| Compound | Space group | System | observed | Functional | Remark | Result |
|---|---|---|---|---|---|---|
| dissociative electron attachment to gas-phase S$_{2}$Cl$_{2}$ yielding SCl⁻ + SCl | - | parent molecule: disulfur dichloride | - | B2GP-PLYP-D3(BJ)//ωB97X-D3(BJ) | not checked against measurements | thermochemical threshold at 0 K 0.17 eV |
| amorphous form of InGaZnO$_{4}$ | - | Ga atom (with a share of the trapped electrons; neighbours O at 1.92, 1.94 and 1.94 Å; nearest metal Zn at 2.48 Å; 3.1 Å from the defect) at interstitial H (charge -1; as a hydroxyl; nearest metals Ga at 2.4 Å, Ga at 2.5 Å, Zn at 2.8 Å, Ga at 2.9 Å and Ga at 3.1 Å) | - | LAK on r²SCAN geometries | such values missed their lab check; a learned potential made the glass; metals trap two of the electrons, and in HSE06 such forms are almost never as stable as charge +1 | ⁷¹Ga quadrupole coupling constant (C_Q) -27.8 MHz; quadrupolar asymmetry parameter η$_{Q}$ 0.07 |
| Si-Si bond cleavage in SiH$_{2}$(OH)-Si(OH)$_{3}$ (a cluster model of silicon) by OH⁻ in aqueous solution | - | associative attack at 1 molar etchant, with 3 more water molecules included explicitly | - | LC-ωPBE-D3(BJ)/SMD//B3LYP-D4 | this method missed its lab check; the change with temperature is unreliable | common logarithm of the transition-state theory (TST) rate per bond per second in 1 molar etchant at 80 °C 3.2 |
| monoclinic hafnium oxide | - | Se substitutional on O, O site in a shell of 3 Hf, mean radius 2.08 Å, charge states +2 and +1 with net moments of 0 μB and 1 μB respectively | - | HSE06 | it has rearranged away from the named sites; one charge is never the lowest (negative U); such values missed their lab check | full width at half maximum of the emission band at 0 K for electron capture at charge +2 0.59 eV |
| gaseous SbH2(vinyl) | - | name: dihydrido(vinyl)antimony | - | ωB97M-V without VV10//ωB97X-D3(BJ) | not checked against measurements | static isotropic electronic polarizability α$_{iso}$ 10.5 Å^3 |
| MoPt2Si3 | Pmc21 | axes a < c < b | a = 3.484, b = 9.151, c = 5.482 Å (293 K, diffraction, on the paper's own axes) | r2SCAN | - | a-axis lattice constant 3.485 Å; b-axis length 9.208 Å; unit cell dimension c 5.503 Å |
| TaSi$_{2}$ (tantalum disilicide) | P6$_{2}$22 | Na substitutional on Si, element-rich limits at μ$_{i}$ = μ$_{i}$(pure element) or where a vacancy formation energy reaches zero, other compounds neglected | - | PBEsol on r²SCAN geometries | not checked against measurements | E$_{sol}$(Na), Ta-rich, μ_Na = E$_{bulk}$(Na) 2.52 eV; E$_{sol}$(Na), Si-rich, μ_Na = E$_{bulk}$(Na) 3.39 eV |
| amorphous In2O3 | - | In atom (bonded to 5 O at 2.10 to 2.18 Å), defect-free, quenched sample 4 | - | r2SCAN | such values missed their lab check, which had only other elements; a learned potential made the glass; the sign means little, as η is near 1 | nuclear quadrupole interaction constant C_Q(¹¹⁵In) 170 MHz; quadrupolar asymmetry parameter η$_{Q}$ 0.96 |